Al2NP (R3m), -1.5% biaxial strain in the (0001) plane by revPBE -> computed energy gap 0.0 eV
CoRuSi4 (R-3m, no. 166), at 20 GPa by PBEsol -> computed energy gap 0.0 eV
ordered WSe1.5Te0.5, 2D sheet, ε_biax = +1% in plane by HSE06 -> computed energy gap 1.8 eV
B1 CdSe by WC+SOC -> computed energy gap 0.0 eV [experimental value: CdSe (hexagonal, point group 6mm): band gap = 1.67 eV (single crystal, 298 K, direct)]
CdSnTe2 (P4/mmm, no. 123) by LDA (VWN)+SOC -> computed energy gap 0.0 eV
WTe2 (Pnma) by r2SCAN -> computed energy gap 0.0 eV [experimental value: WTe2 (Pmn21): band gap = 0.07 eV (nanostructure, 1 layer, micro-focus laser ARPES at 30-40 K)]
InYN2 (P4/nmm, no. 129), lattice fixed to that of ScInN2 by WC -> computed energy gap 0.4 eV
Pb3Sn3S5Se (Cm), -3% biaxial strain in the (001) plane by PBE0 -> computed energy gap 0.0 eV
NiAuPtFe (Pmmm, no. 47), at 4 GPa by PBE -> computed energy gap 0.0 eV
Co2RuSi6 (I4/mmm, no. 139) by PBEsol -> computed energy gap 0.0 eV
Zn2Cd2S3Se (P3m1, no. 156) by PBE0@PBE -> computed energy gap 2.9 eV
WTa3C4 (R-3m, no. 166), at 5 GPa by PBEsol -> computed energy gap 0.0 eV